At the r2SCAN meta-GGA level, monoclinic MoZr$_2$Ge$_2$Si$_4$ (space group C2, No. 5) (at 6 gigapascals) shows an optical reflectivity at a wavelength of 589 nm of 48.27 %, an imaginary part of the refractive index at 589 nm of 2.258, a n at 193 nm of 1.938 and an imaginary part of the refractive index at 193 nm of 3.236. According to r2SCAN meta-GGA, chalcopyrite AlCuS$_2$ (space group I-42d, No. 122) (+6.75% shear, axes [100] and [001]) (remark: doubtful) has an electron effective mass of 0.53 m0. Experimentally, unstrained AlCuS2 (I-42d) has an electron mass of 0.12 m_e (single crystal, exciton reflectivity analysis). At the HSE06 hybrid DFT level, rhombohedral Ta$_5$TiGe$_3$ (space group R3, No. 146) shows a theoretical bandgap energy of 0.00 eV. At the DFT-LDA level, hexagonal PbAlTi$_4$C$_2$ (space group P-6m2, No. 187) shows a theoretical bandgap energy of 0.00 eV. According to MACE-MPA-0 (machine-learned potential), orthorhombic Ba$_2$HgAsBi (space group Cmc2$_1$, No. 36) has a bulk modulus B$_0$ of 27 GPa. According to HSE06+D3(BJ), monoclinic C$_{10}$H$_4$Bi$_2$S$_2$ (space group P2$_1$/c, No. 14) (ε$_{biax}$ = -1% in the (001) plane) (remark: doubtful) has a theoretical bandgap energy of 0.36 eV. At the r2SCAN+D3(BJ) level, rhombohedral CS$_{14}$ (space group R-3m, No. 166) (at 0.5 gigapascals) (remark: without LO-TO splitting) shows an ω$_{max}$(Γ) of 1552 cm^-1. At the CHGNet 0.3.0+D3(BJ) (machine-learned potential) level, alpha-O (initially C2/m) shows a V/N of 20.3 Å^3/atom. According to optB88-vdW, monoclinic Ta$_2$PdTe$_5$Se (space group Cm, No. 8) has a theoretical bandgap energy of 0.00 eV. At the r2SCAN meta-GGA level, orthorhombic Mn$_3$V$_3$Ge$_2$ (space group Pmm2, No. 25) shows a density of 7.971 g/cm³, a mean nearest-neighbour distance of 2.336 Å, a cell length a of 4.563 Å, a b of 4.609 Å, a length of lattice vector c of 4.585 Å and an average Mn-site bond length (14 nearest neighbors) of 2.662 Å. According to DFT (PBEsol), Li2AgF3 (space group P-3m1) (at 3 GPa) (remark: doubtful: two programs disagree under PBEsol) has a hole eff. mass (directional harmonic avg.) of 2.562 m0. At the PET-OMat-S (machine-learned potential) level, orthorhombic MoNb$_5$ (space group Cmmm, No. 65) shows a lowest ω$_{opt}$(Γ) (< 0 if imaginary) of 111.7 cm^-1. At the MACE-MPA-0 (machine-learned potential) level, monoclinic In$_4$La$_3$Ge$_2$ (space group C2/m, No. 12) shows a V/N of 28.1 Å^3/atom. At the rev-vdW-DF2 level, rhombohedral Sb$_3$Se$_4$ (space group R-3m, No. 166) (uniaxial strain ∥ [11-20]: -3.6%) shows a V/N of 27.1 Å^3/atom. According to DFT (PBEsol), monoclinic IrTiHf$_2$O$_8$ (space group C2/m, No. 12) (ε$_{biax}$ = -3% in the (001) plane) has a magnetic moment per atom of 0.08 μB/atom. According to r2SCAN meta-GGA, LaInHgS3 (space group Cmcm) has an elastic Debye temperature θ$_D$ of 169.1 K. According to DFT (PBEsol), CdZnS2 (space group P4/mmm) has an elastic Debye temperature θ$_D$ of 343.8 K. At the DFT (PBEsol) level, Pd2CuSn (space group P4/mmm) (at 2 GPa) (remark: without LO-TO splitting) shows an ω$_{max}$(Γ) of 214 cm^-1. At the r2SCAN meta-GGA level, Sc2IrNi2Pt (space group C2/c) (+2.25% shear strain between [001] and [010]) shows a mean nearest-neighbour distance of 2.580 Å, a shortest center-to-vertex distance in the Ni coordination polyhedron of 2.366 Å and a distance from Ni to its farthest first-shell neighbor of 3.058 Å. At the DFT (PBEsol) level, hexagonal Ru$_3$Ge (space group P6$_3$/mmc, No. 194) shows a heat of formation of 0.11 eV per atom. According to r2SCAN meta-GGA, cubic PdHf$_2$Cr (space group Fm-3m, No. 225) (remark: doubtful) has an average Fermi velocity of 2.899 10⁵ m/s. At the r2SCAN+rVV10 level, triclinic SbPbF$_7$ (space group P-1, No. 2) shows a cell length a of 4.682 Å, a b of 7.353 Å, a length of lattice vector c of 7.562 Å, a density of 6.310 g/cm³ and a mean nearest-neighbour distance of 1.980 Å. At the r2SCAN+D4 level, CF$_4$ phase II shows a V/N of 12.6 Å^3/atom. In the lab, CF4 (C2/c) shows a volume of 13.32 Å³/atom (diffraction). At the WC level, Cs3SbO4 (space group Imm2) shows a theoretical bandgap energy of 2.83 eV.